Computed values

Compound; Symmetry; System; Method; Remark; Result; measured
monoclinic KInS2; C2/c; -; AM05; -; V/N 29 A^3/atom; volume = 27.91 Å³/atom (diffraction)
body-centered orthorhombic BeH2; -; single point on the r2SCAN geometry; AFQMC; in a supercell of 54 atoms, carried to the infinite crystal by the RPA; V/N 8 A^3/atom; volume = 8.09 Å³/atom (diffraction)
monoclinic SrAl2O4; -; -; DFT (PBEsol); -; V/N 14 A^3/atom; volume = 13.71 Å³/atom (diffraction)
monoclinic Ga2Se3; -; single point on the r2SCAN geometry; G0W0 from HSE06; -; calculated smallest direct band-gap energy Eg,dir 2.65 eV; band gap = 1.98 eV (β, 300 K, electrical)
NiAs-type PtSn; P63/mmc; -; PET-OMat (a learned potential that was trained on PBE), at its own relaxed structure and not DFT's; -; V/N 21 A^3/atom; volume = 19.81 Å³/atom (diffraction)
half-Heusler TiNiSn; F-43m; -; HSE06 hybrid DFT; -; bulk modulus B0 141 GPa; bulk modulus = 124.9 GPa
cubic Co2VGa; Fm-3m; -; vdW-DF3-opt2; -; ΔHf -0.3 eV per atom; formation enthalpy = -113 kJ/mol, or -0.294 eV per atom (at 298 K, by direct synthesis calorimetry)
CoF2; P42/mnm; -; BLYP; -; V/N 12 A^3/atom; volume = 11.68 Å³/atom (diffraction)
kagome-staircase Ni3V2O8; -; -; r2SCAN meta-GGA; -; spin magnetic moment μS on the nickel atom 1.61 μ_B; ordered moment = 2.28 μB (single crystal, for Ni, 0.1 K, single-crystal neutron diffraction)
L12 NbRh3; -; -; revTPSS; -; lattice parameter a 3.851 Å; a = 3.865 Å (diffraction)
trigonal EuMg2Sb2; P-3m1; -; DFT-LDA; -; "lattice parameter a 4.615 Å; unit-cell edge length c 7.398 Å"; a = 4.695, c = 7.724 Å (diffraction)
NaTl-type LiIn; -; -; SCAN; -; V/N 20 A^3/atom; volume = 19.53 Å³/atom (diffraction)
rock-salt KCl; Fm-3m; -; BLYP; -; bulk modulus B0 15 GPa; bulk modulus = 18.2 GPa (298 K, adiabatic)
cubic YbAs; Fm-3m; -; optB86b-vdW; -; bulk modulus B0 63 GPa; bulk modulus = 85 GPa (295 K, synchrotron powder X-ray diffraction under pressure)
ilmenite-type MgTiO3; -; -; BEEF-vdW, under hydrostatic pressure; -; bulk modulus B0 155 GPa; bulk modulus = 161 GPa (single crystal, high-pressure single-crystal X-ray diffraction)
spinel Ge3N4; -; -; revPBE; -; "stiffness matrix element C33 333 GPa; stiffness matrix element C44 207 GPa; stiffness matrix element C66 207 GPa"; -